Task: estimate the GGA-PBEsol result for chalcopyrite AgInSe<sub>2</sub>.
Answer: ΔH<sub>f</sub> -0.37 eV atom⁻¹
Measurements on it find a formation enthalpy of -241.8 kJ/mol.

Q: What does B3LYP give for CaCuP2O7 (space group P21/c)?
A: The ΔH<sub>f</sub> is -2.40 eV atom⁻¹.

Task: estimate the vdW-DF3-opt2 result for β-Ge3N4 (space group P63/m).
Answer: ΔH<sub>f</sub> -0.15 eV atom⁻¹
In experiments on Ge3N4 (phase not stated), the formation enthalpy is -15.1 kcal/mol (298 K).

Task: estimate the MS2 result for FeI2 (space group P-3m1).
Answer: ΔH<sub>f</sub> -0.22 eV atom⁻¹
In the lab, it shows a formation enthalpy of -113 kJ/mol (298 K).

Task: estimate the rev-vdW-DF2 result for Fe<sub>2</sub>TiO<sub>4</sub> (space group Imma).
Answer: ΔH<sub>f</sub> -1.98 eV atom⁻¹
In the lab, Fe2TiO4 (ulvöspinel, Fd-3m) shows a formation enthalpy of -1497.5 kJ/mol (298 K).

Task: estimate the RPBE result for Ba<sub>2</sub>ZnSi<sub>2</sub>O<sub>7</sub> (space group C2/c).
Answer: ΔH<sub>f</sub> -2.60 eV atom⁻¹

Q: What does vdW-DF2 give for rock salt VN (space group Fm-3m)?
A: The ΔH<sub>f</sub> is -0.92 eV atom⁻¹.
Measurements on VN (Fm-3m) find a formation enthalpy of -218 kJ/mol (face centred cubic).

Task: estimate the rVV10 result for CsPbI<sub>2</sub>Br (space group Pnma).
Answer: ΔH<sub>f</sub> -1.13 eV atom⁻¹

Task: estimate the SCAN result for AsSeI (space group P2<sub>1</sub>/c).
Answer: ΔH<sub>f</sub> -0.18 eV atom⁻¹

Q: What does LAK give for hexagonal LaBr<sub>3</sub>?
A: The ΔH<sub>f</sub> is -2.27 eV atom⁻¹.
In experiments on it, the formation enthalpy is -208 kcal/mol, or -2.25 eV/atom (298 K).

Task: estimate the r²SCAN+rVV10 result for wolframite-type MgMoO<sub>4</sub>.
Answer: ΔH<sub>f</sub> -2.53 eV atom⁻¹
In experiments on MgMoO4 (C2/m), the formation enthalpy is -1400.1 kJ/mol (298 K).

Task: estimate the BEEF-vdW result for wurtz-stannite Cu<sub>2</sub>MgSiS<sub>4</sub>.
Answer: ΔH<sub>f</sub> -0.73 eV atom⁻¹

Task: estimate the vdW-DF-cx result for LiBO<sub>2</sub> (space group P2<sub>1</sub>/c).
Answer: ΔH<sub>f</sub> -2.43 eV atom⁻¹
In experiments on it, the formation enthalpy is -246.7 kcal/mol (298 K).

Task: estimate the SCAN result for lacunar spinel AlV<sub>4</sub>S<sub>8</sub> (space group F-43m).
Answer: ΔH<sub>f</sub> -1.21 eV atom⁻¹

Q: What does rev-vdW-DF2 give for chalcopyrite LiGaTe2 (space group I-42d)?
A: The ΔH<sub>f</sub> is -0.60 eV atom⁻¹.

Task: estimate the GGA-PBEsol result for FeGe(OH)<sub>6</sub> (space group P1).
Answer: ΔH<sub>f</sub> -1.21 eV atom⁻¹

Q: What does BLYP give for KAg11V4O16 (space group Pbca) (remark: it relaxed far from the starting structure)?
A: The ΔH<sub>f</sub> is -1.35 eV atom⁻¹.

Task: estimate the r²SCAN+D3 result for D022 TiAl<sub>3</sub>.
Answer: ΔH<sub>f</sub> -0.43 eV atom⁻¹
Experiment gives it a formation enthalpy of -34 kcal/mol.

Q: What does vdW-DF2 give for C15 GdFe<sub>2</sub>?
A: The ΔH<sub>f</sub> is -0.11 eV atom⁻¹.
In the lab, GdFe2 (Fd-3m) shows a formation enthalpy of -35 kJ/mol (at 298 K, by solution calorimetry).

Q: What does HSEsol give for Ce<sub>3</sub>Al (space group P6<sub>3</sub>/mmc)?
A: The ΔH<sub>f</sub> is -0.31 eV atom⁻¹.
Measurements on it find a formation enthalpy of -22 kcal/mol (298 K).

Q: What does optB88-vdW give for Nb<sub>3</sub>Br<sub>8</sub> (space group R-3m)?
A: The ΔH<sub>f</sub> is -0.99 eV atom⁻¹.

Q: What does r²SCAN+D4 give for BaSrTi<sub>2</sub>O<sub>6</sub> (space group Fm-3m)?
A: The ΔH<sub>f</sub> is -3.47 eV atom⁻¹.

Task: estimate the GGA-PBE result for Th<sub>3</sub>N<sub>4</sub> (space group R-3m).
Answer: ΔH<sub>f</sub> -1.58 eV atom⁻¹
As measured, it has a formation enthalpy of -310 kcal/mol (298 K).

Q: What does r²SCAN+rVV10 give for cubic La<sub>2</sub>O<sub>3</sub>?
A: The ΔH<sub>f</sub> is -3.72 eV atom⁻¹.
When La2O3 (A-type hexagonal, P-3m1) is measured, the formation enthalpy is -1790 kJ/mol (298 K).